Computed values

With r²SCAN, we obtain for BaMgPt (Pnma, #62) a mean atomic volume of 26.8 Å^3/atom. Calculations on BiHgF₅ (C2/c, #15) with r²SCAN yield a mean atomic volume of 14.8 Å^3/atom. With r2SCAN+U, we obtain for RbMnPuCl₆ (P-31c, #163) a mean atomic volume of 32.9 Å^3/atom. With r²SCAN, we obtain for YMnAl₁₁ (C2/m, #12) a mean atomic volume of 16.6 Å^3/atom. With r2SCAN+U, we obtain for Mn₂ZrNbO₈ (Cmmm, #65) a mean atomic volume of 11.1 Å^3/atom. With r²SCAN, we obtain for In₂Sn (I4/mmm, #139) a mean atomic volume of 26.8 Å^3/atom. Calculations on C₁₀H₁₃Cl₃S₂Se (P-1, #2) with r2SCAN+rVV10 yield a mean atomic volume of 12.2 Å^3/atom. Calculations on ScZrNi₄In₂ (P-6m2, #187) with r²SCAN yield a mean atomic volume of 15.8 Å^3/atom. With r2SCAN+U+rVV10, we obtain for KSn₂VF₈ (P-1, #2) a mean atomic volume of 15.5 Å^3/atom. With r²SCAN, we obtain for Li₃TaO₄ (I4/mmm, #139) a mean atomic volume of 8.9 Å^3/atom. In the lab, Li3TaO4 (C2/c) shows a volume of 9.43 Å³/atom (293 K, diffraction). With r2SCAN+rVV10, we obtain for LiY₄BiS₈ (R3m, #160) a mean atomic volume of 25.9 Å^3/atom. With r2SCAN+U, we obtain for Ba2GdPuO6 (Fm-3m) a mean atomic volume of 16.8 Å^3/atom. Calculations on SiO₂ (Cmcm, #63) with r²SCAN yield a mean atomic volume of 18.1 Å^3/atom. When SiO2 (P3221) is measured, the volume is 12.54 Å³/atom (diffraction). With r²SCAN, we obtain for L21 TbPd₂Sn a mean atomic volume of 19.3 Å^3/atom. Measurements on it find a volume of 19.10 Å³/atom (diffraction). With r2SCAN+rVV10, we obtain for Rb₂MgZr₂Se₆ (C2/m, #12) a mean atomic volume of 29.0 Å^3/atom. With r²SCAN, we obtain for YbAuIn (P-62m) a mean atomic volume of 23.0 Å^3/atom. Measurements on it find a volume of 23.06 Å³/atom (293 K, diffraction). Calculations on Ti₅CoSb₂ (I4/mcm, #140) with r²SCAN yield a mean atomic volume of 17.3 Å^3/atom. With r²SCAN, we obtain for SrPt₆P₂ (Pa-3, #205) a mean atomic volume of 17.2 Å^3/atom. In the lab, it shows a volume of 16.90 Å³/atom (296 K, diffraction). Calculations on RbLaHgCl₆ (P-31c, #163) with r2SCAN+rVV10 yield a mean atomic volume of 33.3 Å^3/atom. With r2SCAN+rVV10, we obtain for C14H19N3 (P21) a mean atomic volume of 8.5 Å^3/atom. With r²SCAN, we obtain for Mn₂CoInN (P4/mmm, #123) a mean atomic volume of 12.8 Å^3/atom. Calculations on Hf₂CS (R3m, #160) with r²SCAN yield a mean atomic volume of 14.8 Å^3/atom. Calculations on Y₂ScPt₂In₃ (Amm2, #38) with r²SCAN yield a mean atomic volume of 22.3 Å^3/atom. With r²SCAN, we obtain for AgAuZn₁₄ (Amm2, #38) a mean atomic volume of 14.6 Å^3/atom. Calculations on Ba₃PtSb₂ (Pnma, #62) with r2SCAN+rVV10 yield a mean atomic volume of 35.5 Å^3/atom. Calculations on Y₃RuBi (P2₁/m, #11) with r2SCAN+rVV10 yield a mean atomic volume of 27.1 Å^3/atom. With r²SCAN, we obtain for CaCu₅Ge₂ (Immm, #71) a mean atomic volume of 15.4 Å^3/atom. Calculations on Cu₃SnO₄ (I-42m, #121) with r2SCAN+U yield a mean atomic volume of 12.8 Å^3/atom. With r2SCAN+U, we obtain for KPbPuCl6 (P42nm) a mean atomic volume of 33.8 Å^3/atom. Calculations on LiBaBiS₃ (P2₁/m, #11) with r2SCAN+rVV10 yield a mean atomic volume of 25.4 Å^3/atom. Calculations on Li₂Ca₃Al (P-3m1, #164) with r²SCAN yield a mean atomic volume of 28.9 Å^3/atom. Calculations on Ba₂CaC₆O₆N₆ (R-3, #148) with r²SCAN yield a mean atomic volume of 12.4 Å^3/atom. In the lab, Ba2CaC6O6N6 (R-3) shows a volume of 12.32 Å³/atom (153 K, diffraction).